compound	space group	system	functional	remark	calculated electronic band gap [eV]	measured
hexagonal yttrium orthoaluminate	P63cm, #185	-	DD-r2SCANH	-	7.13	-
KLaSSe	R3m	-	WC	-	2.29	-
CsLiSnBr4Cl2	C2	-3% biaxial strain in the (001) plane	DD-RSH-CAM	-	5.31	-
skippenite (Bi2Se2Te)	R-3m, #166	+2.4% shear strain between [1-100] and [11-20]	DD-r2SCANH	-	1.18	unstrained Bi2Se2Te (alloy, R-3m): band gap 0.25 eV (ARPES at 10-80 K)
trigonal CsGeO6I	P312, #149	-	DFT (r2SCAN)	-	3.42	-
Sc3Se2P2	C2/m	-	r2SCAN+D3(BJ)	-	0.00	-
orthorhombic Ge7C	Amm2, #38	-	SOGGA	-	0.00	-
tetragonal Ti4CN	I-4m2, #119	-	HISS	-	0.00	-
half-Heusler PdYSb	F-43m, #216	-3.6% biaxial strain in the (001) plane	optB86b-vdW	doubtful: the gap is so narrow that the bands may be crossed or inverted	0.07	-
AlB3P4	Cm	-	SCAN	-	0.79	-
rhombohedral calcium hexafluoroplumbate	R-3, #148	-	hybrid DFT (HSE06)	-	4.77	-
orthorhombic RhTi	Cmcm, #63	-	HSEsol	-	0.00	RhTi (phase not stated): band gap 0 eV (a metal, no gap)
hexagonal ZnSrOTe	P63mc, #186	+1.5% biaxial strain in the (10-10) plane	hybrid DFT (HSE06)	-	2.69	-
gallium nitride	-	-	evGW0@r2SCAN	-	3.35	band gap 3.44 eV (wurtzite, 300 K)
monoclinic ThLaSe4Cl4	C2, #5	-	HSE06+D3(BJ)	-	0.00	-
monoclinic AlLiMg2Se4	Cm, #8	-	mTASK	-	4.15	-
hexagonal Zr3SrBa2O9	P63/mmc, #194	-	hybrid DFT (HSE06)	-	4.70	-
tetragonal InAg3Sb2	I4/mmm, #139	-	hybrid DFT (HSE06)	-	0.00	-
orthorhombic AlGaHgSc	Pmmm, #47	-	AM05	-	0.00	-
orthorhombic potassium cyanide	Pmmn, #59	-	revPBE0	-	7.92	-
rhombohedral VCaO3	R-3c, #167	-	HSE12	doubtful: a missing or small moment may come from starting with too little spin, or none	0.00	-
orthorhombic GaV3N	Cmcm, #63	-	vdW-DF-cx	-	0.00	-
BN	F-43m	+1.5% shear strain between [110] and [001]	hybrid DFT (HSE06)	-	5.76	unstrained BN (cubic, F-43m): band gap 6.4 eV
cubic AlIr2Mn	Fm-3m, #225	on the lattice of MnCo2Al	hybrid DFT (HSE06)	-	0.00	-